Simulation summary

r²SCAN predicts that Ga$_4$InAgTe$_4$Se$_4$ in P$\bar{4}$2m (remark: doubtful) has a hole mass (harmonic mean over directions) of 0.315 m_e.
r²SCAN+D3(BJ) predicts that CuNaKAs in Ama2 has a hole mass (harmonic mean over directions) of 0.966 m_e and an energy of mixing from Na2CuAs and K2CuAs in the Cmcm structure of 38.92 meV/atom.
LDA gives Mn$_2$CaNP in Cmcm a net moment of 0.43 μB/atom.
PBEsol predicts that Zn$_2$Au$_8$ScHf in P$\bar{1}$ (pressurized to 3 GPa) has a density of states within about 0.4 eV of the Fermi level of 0.331 states/eV per atom.
PET-OMat-S (machine-learned potential) predicts that SrMg2PtCd in I4mm has a bulk modulus of 41 GPa.
HISS predicts that zinc in C2/m has a calculated band gap of 0.00 eV. In experiments on Zn (P63/mmc), the band gap is 0 eV (a metal, no gap).
HSE12s gives CuCa in Pm$\bar{3}$m a volume of 24.2 Å³/atom.
PBEsol predicts that TaPdGe2 in P4/nmm (on the lattice of TaCuGe2) has a resistivity from phonons at 300 K (in the basal plane) of 34.41 μΩ cm, a resistivity from phonons at 300 K (along c) of 82.72 μΩ cm, an electron-phonon coupling constant λ of 0.456 and an electrons' mean free path at 300 K of 6.211 nm.
PBEsol predicts that NaInSiO4 in I-4 has a shear modulus (Hill average) of 19.41 GPa, a Young's modulus (Hill average) of 51.02 GPa, an elastic constant C11 of 66.94 GPa, an elastic constant C12 of 33.07 GPa and an elastic constant C13 of 38.33 GPa.
PBEsol gives SnCu$_2$BeSeS$_3$ in P1 (pressurized to 5 GPa) a volume of 17.7 Å³/atom.
MN15 predicts that Te2Se in R3m has a calculated smallest direct gap of 1.930 eV.
SCAN gives ordered CdS$_{0.2}$Se$_{0.8}$ in I4/mmm a calculated band gap of 0.00 eV.